| formula | symmetry | case | functional | remark | result | lab value |
|---|---|---|---|---|---|---|
| MoV2N3 | R32, rhombohedral | at the lattice parameters of Ta2MoN3 | TPSS | - | DOS within ~0.2 eV of EF 0.540 states/eV per atom | - |
| SrSi2 | P-3m1, trigonal | - | OFR2 | - | E_f -0.41 eV per atom | SrSi2 (I41/amd): formation enthalpy = -120.9 kJ/mol (298 K, Knudsen effusion mass spectrometry and weight loss) |
| GaZn2La3 | P4/mmm, tetragonal | +0.75% (100) biaxial strain | BLYP | - | DOS within ~0.2 eV of EF 1.167 states/eV per atom; ΔE vs. the undeformed cell 0.759 meV per atom; mean in-plane stress σ∥ (positive = tensile) 0.525 GPa | - |
| GeC | R-3m, rhombohedral | under biaxial strain of -1.5% in the (0001) plane, other dimensions fixed | DFT-PBEsol | - | ΔE vs. the undeformed cell 8.292 meV per atom; mean in-plane stress σ∥ (positive = tensile) -7.348 GPa | - |
| NiPd2Si6 | P-3m1, trigonal | - | DFT-r2SCAN | - | mass per unit volume 5.411 g/cc; average distance from each atom to its closest neighbor 2.401 angstrom; cell length a 3.963 angstrom; lattice parameter c 9.927 angstrom; mean distance between the palladium site and the 8 closest atoms 2.479 angstrom | - |
| HgAcO6I | P312, trigonal | +3% (0001) biaxial strain | DFT-r2SCAN | - | total (electronic + ionic) dielectric constant 20.1 | - |
| Zn3BeS2Se2 | Cmm2, orthorhombic | under biaxial strain of +1% in the (001) plane, other dimensions fixed | DFT-PBEsol | - | ΔE vs. the undeformed cell 1.959 meV per atom; mean in-plane stress σ∥ (positive = tensile) 1.591 GPa | - |
| FeN2 | Pnnm, orthorhombic | - | DFT-r2SCAN | doubtful: it relaxed to a cell whose proportions differ from the given one's by over 8% | V/N 8.0 Å3/atom | - |
| YIrPO | P4/nmm | - | DFT-PBEsol | - | elastic stiffness constant C33 149.0 GPa; elastic stiffness constant C44 39.05 GPa; polycrystalline Poisson's ratio ν (Hill average) 0.297; longitudinal wave velocity of the polycrystalline aggregate 4.913 km/s; transverse elastic wave velocity in the polycrystal 2.640 km/s; Debye characteristic temperature from elastic data 354.3 K | - |
| Mg2CaP2O8 | P-3, trigonal | - | WC | - | E_f -2.78 eV per atom | - |
| CdScCsF6 | P312, trigonal | - | DFT (LDA) | - | E_f -3.30 eV per atom | - |
| CdO | Fm-3m | -2.25% biaxial strain in the (110) plane | optB88-vdW | - | V/N 13.2 Å3/atom | unstrained CdO (Fm-3m): volume = 12.94 Å³/atom (diffraction) |